DFT results

DFT-r2SCAN gives trigonal MgIn2HfO6 in #164 (+2.25% [11-20] uniaxial strain) an electron band mass of 0.33 mₑ.
DFT-PBEsol predicts that KCoF3 in P4/mmm (-2% uniaxial strain along [100]) has a c of 4.077 Å, a density of 3.981 g/cm^3, an average nearest-neighbor distance of 2.160 Å, a minimum first-shell distance around K of 2.817 Å, a distance from K to its farthest first-shell neighbor of 2.871 Å and an average Poisson strain of 0.691 %. When unstrained KCoF3 (cubic perovskite, Pm-3m) is measured, the density is 3.821 g/cm³ (298 K, X-ray density).
DFT-PBEsol predicts that T1-phase NaNbO3 in Cmcm (-1.5% biaxial strain in the (001) plane) has a volume of 12 Å³/atom. In the lab, unstrained NaNbO3 (Pbcm) shows a volume of 11.88 Å³/atom (diffraction).
r2SCAN+rVV10 gives hexagonal TaNbN2 in #187 a density of states within about 0.2 eV of the Fermi energy of 0.499 states/eV per atom.
DFT-PBE predicts that B2 RuAl in #221 has a volume of 14 Å³/atom. Measurements on it find a volume of 13.39 Å³/atom (diffraction).
MACE-MPA-0 (machine-learned potential) gives orthorhombic BeSiCO in #38 a volume of 9 Å³/atom.
DFT-PBE predicts that orthorhombic IrNi2Si6 in #71 (lattice parameters set to CoNi2Si6 values) has a density of states within about 0.2 eV of the Fermi energy of 0.145 states/eV per atom.
DFT (LDA) gives tetragonal Ga2S2Te in #109 a volume of 24 Å³/atom.